DFT results

| compound | space group | method | result | lab value |
|---|---|---|---|---|
| BaPbCu2O4 | I4mm | r²SCAN | ΔH_f -1.35 eV/atom | - |
| GdNiAu | Imm2 | PBE | maximum on-site magnetic moment 6.96 Bohr magnetons; μ_0M_s 0.00 T; unsigned degree of spin polarisation at E_F 0.0 %; magnetic energy difference ΔE = E_other − E_FM (lowest-energy other order) -3 meV per magnetic atom | - |
| Mg(BF₄)I | P4₂/ncm | the RPA on the volume (on PBEsol's orbitals) | V_0 (RPA) 17.20 Å³/atom | - |
| Mg(OH)₂ | Cmc2₁ | rev-vdW-DF2 | volumetric mass density 2.46 g/cc; signed distance to the hull of all other phases (positive above) 33 meV per atom | Mg(OH)2 (brucite, P-3m1): density = 2.36 g/cm³ |
| KBa₄Bi₃O | I4/mcm | PBE | volumetric mass density 5.83 g/cc; signed distance to the hull of all other phases (positive above) -45 meV per atom; cohesive energy E_c 3.39 eV/atom | - |
| NaPt4As2 | Amm2 | r²SCAN | volumetric mass density 11.16 g/cc; cohesive energy E_c 4.59 eV/atom; total density of states (TDOS) at E_F 0.31 per eV per atom | - |
| MgMn₂F₆ | P4₂/mnm | r2SCAN+U | maximum on-site magnetic moment 4.26 Bohr magnetons; μ_0M_s 0.00 T; magnetic energy difference ΔE = E_other − E_FM (lowest-energy other order) -7.3 meV per magnetic atom | - |
| KFeAs₂ | Cm | r²SCAN | maximum on-site magnetic moment 2.95 Bohr magnetons; μ_0M_s 0.00 T; unsigned degree of spin polarisation at E_F 0.0 %; magnetic energy difference ΔE = E_other − E_FM (lowest-energy other order) -330 meV per magnetic atom | - |
| BiTeBr | Pnma | r2SCAN+D4 | V/N 34.2 Å³/atom | - |
| cubic CsCdCl₃ | - | r²SCAN | net magnetic moment μ 0.00 Bohr magnetons per atom | - |
| A-type Sm₂O₃ | - | PBE | V/N 15.0 Å³/atom | Sm2O3 (C2/m): volume = 14.97 Å³/atom (diffraction) |
| KLiSi2 | C2/c | r²SCAN | volumetric mass density 1.63 g/cc; signed distance to the hull of all other phases (positive above) 38 meV per atom; cohesive energy E_c 3.09 eV/atom | - |
| Ba2Sn | P63/mmc | r²SCAN | V/N 41.9 Å³/atom | - |
| Rb₃NiO₂ | P3₁21 | r²SCAN | calculated minimum vertical gap between the valence and conduction bands 0.83 eV | - |
| NaFePd2O6 | P21/m | r2SCAN+U | calculated minimum vertical gap between the valence and conduction bands 0.47 eV | - |
| Ag₃PSe₄ | I-4 | vdW-DF-cx | calculated E_g 0.42 eV | - |